DFT results

Task: estimate the r²SCAN result for SnMgSb₂ (space group R3m).
Answer: atomic volume 35 Å³ per atom

Task: estimate the MACE-MPA-0 (machine-learned potential) result for CdZrNi2In (space group Cmmm) (-1% uniaxial strain along [001]) (remark: doubtful: it relaxed to a cell whose proportions differ from the given one's by over 8%).
Answer: atomic volume 17 Å³ per atom

Task: estimate the PET-OMAD-S (machine-learned potential) result for hexagonal tantalum disilicide (under uniaxial strain of +3% in the [11̄00] direction).
Answer: atomic volume 15 Å³ per atom
Experimentally, unstrained TaSi2 (P6422) has a volume of 14.47 Å³/atom (diffraction).

Q: What does PET-OMat-S (machine-learned potential) give for Pd₇IrGe₂Si₆ (space group Pm)?
A: The atomic volume is 15 Å³ per atom.

Q: What does r²SCAN give for TiAlPbLaO₆ (space group P4₂/mmc) ((001) in-plane biaxial strain of -1%)?
A: The atomic volume is 11 Å³ per atom.

Task: estimate the MACE-MPA-0 (machine-learned potential) result for sperrylite (platinum diarsenide).
Answer: atomic volume 18 Å³ per atom
Measurements on PtAs2 (Pa-3) find a volume of 17.70 Å³/atom (diffraction).

Q: What does GGA-PBE give for rock salt europium sulfide (space group Fm3̄m)?
A: The atomic volume is 25 Å³ per atom.
Measurements on it find a volume of 26.58 Å³/atom (diffraction).

Q: What does GGA-PBE give for Sn₂GeSe₃ (space group P3̄m1)?
A: The atomic volume is 26 Å³ per atom.

Task: estimate the DFT-LDA result for Pb₂SbAuTe₅ (space group P3m1).
Answer: atomic volume 29 Å³ per atom

Task: estimate the r²SCAN result for CoMn (space group P6̄m2) (under uniaxial strain of +1.5% in the [0001] direction).
Answer: atomic volume 10 Å³ per atom

Q: What does GGA-PBEsol give for SnCuBaO₄ (space group I4mm) (P = 8 GPa)?
A: The atomic volume is 13 Å³ per atom.

Q: What does r²SCAN give for Ge2STe (space group P4/nmm) (at 3 GPa)?
A: The atomic volume is 23 Å³ per atom.

Q: What does r²SCAN give for IrTiW₂O₈ (space group Cmm2)?
A: The atomic volume is 11 Å³ per atom.

Task: estimate the EAM (force field) result for Fe5Co4Ni (space group R-3m) (+1.5% biaxial strain in the (0001) plane).
Answer: atomic volume 12 Å³ per atom

Task: estimate the DFT-LDA result for Cu₃MgO₄ (space group P4̄3m) (P = 4 GPa) (remark: doubtful).
Answer: atomic volume 11 Å³ per atom

Q: What does MACE-MPA-0 (machine-learned potential) give for orthorhombic potassium niobate?
A: The atomic volume is 14 Å³ per atom.
As measured, it has a volume of 12.94 Å³/atom (diffraction).

Q: What does r²SCAN give for cubic aluminum arsenide ((001) in-plane biaxial strain of -1%)?
A: The atomic volume is 23 Å³ per atom.
In experiments on unstrained AlAs (F-43m), the volume is 22.67 Å³/atom (diffraction).

Task: estimate the PET-OMAD-S (machine-learned potential) result for ZnSr₂S₃ (space group Pnma) ((001) in-plane biaxial strain of -1.2%).
Answer: atomic volume 22 Å³ per atom

Q: What does MACE-MPA-0 (machine-learned potential) give for In2GaAlN4 (space group P3m1) (-0.8% biaxial strain in the (0001) plane)?
A: The atomic volume is 13 Å³ per atom.

Task: estimate the PET-OMAD-S (machine-learned potential) result for Cu3GaN (space group Pm-3m) (at 7.5 GPa).
Answer: atomic volume 11 Å³ per atom

Q: What does rVV10 give for SnVAs₂Cl₂ (space group P2/m) (P = 0.5 GPa)?
A: The atomic volume is 23 Å³ per atom.

Task: estimate the rev-vdW-DF2 result for ZrMoTe4 (space group P-6m2) (+4.5% biaxial strain in the (0001) plane).
Answer: atomic volume 30 Å³ per atom

Task: estimate the GGA-PBE result for CdSiNSb (space group P3m1).
Answer: atomic volume 22 Å³ per atom

Q: What does GGA-PBEsol give for Ni₆Fe₃GeSi₂ (space group P3̄m1)?
A: The atomic volume is 11 Å³ per atom.